- rock-salt NaBr (Fm-3m, cubic), (100) face, top layer NaBr, then NaBr, from the bulk band edges: r2SCAN+rVV10 ionization energy 6.6 eV
- LiSr3RuO6 (R-3c), (11-20) surface, ending in 2 Sr over 2 O, from the bulk band edges: HSE06 electron affinity 1.2 eV
- orthorhombic La6BO6N3 (Cmcm, orthorhombic), (011) face, top layer ON (out of LaO2N), then LaO (out of LaO2N) and La: r²SCAN surface energy 0.9 J/m2
- orthorhombic La2TiO5, Cl-on-O substitution (Cl(O)), site 4c at 0.26 0.25 0.38: r2SCAN with HSE06 band edges zero phonon line (hole capture at charge 0) 4.09 eV, relaxation energy (hole capture at charge 0) 1.24 eV, mean phonon energy (hole capture at charge 0) 61 meV, lower bound on the Huang Rhys factor (hole capture at charge 0) 20.2, classical barrier to nonradiative capture (hole capture at charge 0) 1.64 eV, emission peak if radiative (hole capture at charge 0) 2.85 eV
- 2H-WSe2, Al interstitial (Al(i)): r2SCAN+rVV10 with HSE06 band edges (remark: further charges may be stable) zero phonon line (electron capture at charge +2) 1.15 eV, relaxation energy (electron capture at charge +2) 0.02 eV, emission peak if radiative (electron capture at charge +2) 1.12 eV, emission width at 300 K (electron capture at charge +2) 0.08 eV
- alpha-PbO2-type SnO2 (Pbcn, orthorhombic), F-on-O substitution (F(O)), in the growth that favours it most: r2SCAN with HSE06 band edges formation energy with Fermi level at valence band top (charge +1) -2.79 eV, formation energy with Fermi level at valence band top (charge 0) 0.32 eV
- 4H-SiC, Ru-on-C substitution (Ru(C)), site 2a at 0 0 0.19: r2SCAN with HSE06 band edges transition level above valence band (0/-1) 2.95 eV, transition level below conduction band (0/-1) 0.19 eV, transition level above valence band (-1/-2) 3.05 eV, transition level below conduction band (-1/-2) 0.09 eV
- BaMg3TiN4 (Cm), N vacancy, site 2a at 0.62 0 0.37: DD-RSH-CAM (remark: further charges may be stable) transition level above valence band (+3/+2) 0.96 eV, transition level below conduction band (+3/+2) 2.83 eV, transition level above valence band (+2/+1) 1.72 eV, transition level below conduction band (+2/+1) 2.07 eV, transition level above valence band (+1/0) 2.88 eV, transition level below conduction band (+1/0) 0.91 eV
- monoclinic K3PaSn2S6 (C2/m, monoclinic), Pa-on-Sn antisite (Pa(Sn)): r2SCAN+rVV10 with HSE06 band edges (remark: further charges may be stable) transition level above valence band (+3/+2) 0.46 eV, transition level below conduction band (+3/+2) 1.60 eV, transition level above valence band (+2/0) 1.13 eV, transition level below conduction band (+2/0) 0.93 eV
- D019 YAl3 (P63/mmc), (10-10) surface, ending in Y over Al: r²SCAN outer atoms move out from slab middle (Y) -0.15 Å
- zinc-blende CdTe (F-43m, cubic), cadmium divacancy (V(Cd)–V(Cd)): r²SCAN (remark: v_Cd–v_Cd can rearrange into a lower defect) binding energy (positive if they attract) (v_Cd(-2) + v_Cd(0) → v_Cd–v_Cd(-2)) 0.54 eV, binding energy (positive if they attract) (v_Cd(-2) + v_Cd(-1) → v_Cd–v_Cd(-3)) -0.26 eV
- rhombohedral Ti5Al2C3 (R-3m, rhombohedral), (10-11) face, top layer half a plane of Ti, then Al, Ti and Ti: r²SCAN tensile surface stress averaged over directions 2.0 N/m
- chalcopyrite CdSnP2, Cd monovacancy (V(Cd)): r2SCAN+rVV10 with HSE06 band edges (remark: further charges may be stable) transition level above valence band (+2/+1) 0.29 eV, transition level below conduction band (+2/+1) 0.91 eV, transition level above valence band (+1/-2) 0.48 eV, transition level below conduction band (+1/-2) 0.72 eV
- ternary skutterudite Co2Ge3Te3, N-on-Te substitution (N(Te)), site 18f at 0.05 0.6 0.6: r2SCAN with HSE06 band edges (remark: further charges may be stable) transition level above valence band (+3/0) 0.13 eV, transition level below conduction band (+3/0) 0.97 eV, transition level above valence band (0/-1) 0.64 eV, transition level below conduction band (0/-1) 0.46 eV
- Nd2AuP2O (C2/m), (20-1) surface, ending in O over Nd: r²SCAN work function 2.9 eV
- β-GeS2, N-on-S substitution (N(S)), site 4e at 0.07 0.17 0.6: r2SCAN+rVV10 with HSE06 band edges transition level above valence band (0/-1) 1.36 eV, transition level below conduction band (0/-1) 2.11 eV
- cubic ZnAl2S4 (Fd-3m, cubic), S-on-Al antisite (S(Al)): r2SCAN with HSE06 band edges unpaired electrons (charge +1) 0.00, unpaired electrons (charge 0) 1, unpaired electrons (charge -1) 0.00
- Zn2SiO4 (I-42d): r²SCAN volume 11 Å³/atom; vs observed: Zn2SiO4 (R-3): volume = 12.46 Å³/atom (diffraction)
- monoclinic SrV(PO4)2 (C2/m, monoclinic), (11-1) face, top layer O, then half a plane of Sr and PO, from the bulk band edges: HSE06 electron affinity 5.0 eV
- NaReO4 (I41/a), (112) surface, ending in O over O, O and O: r²SCAN tensile surface stress averaged over directions 0.3 N/m
- monoclinic HfO2 (P2_1/c, monoclinic), Ba–Ca defect pair (Ba(Hf)–Ca(Hf)): HSE06 (remark: the host may rearrange around Ba_Hf–Ca_Hf(-2)) net spin moment (charge -2) 0 μB
- AlN (P63mc), Ga migration by the vacancy mechanism, wurtzite, on Al's site, paired with a vacancy of Al, charge -3: HSE06 migration barrier (within the (0 0 1) plane) 2.22 eV, top of the highest hop in which the guest moves 1.99 eV
- cubic Y2O3 (Ia-3, cubic), N–Si defect pair (N(O)–Si(Y)): HSE06 binding energy (positive if they attract) (Fermi level at mid-gap) 0.94 eV, binding energy (positive if they attract) (between neutral defects) 3.46 eV
- wadeite (K2ZrSi3O9), O monovacancy (V(O)), site 6h at 0.48 0.39 0.25, in the growth that favours it most: r2SCAN with HSE06 band edges formation energy with Fermi level at valence band top (charge +2) -4.96 eV, formation energy with Fermi level at valence band top (charge +1) -1.72 eV, formation energy with Fermi level at valence band top (charge 0) 1.16 eV, formation energy with Fermi level at valence band top (charge -1) 7.71 eV, formation energy with Fermi level at valence band top (charge -2) 14.56 eV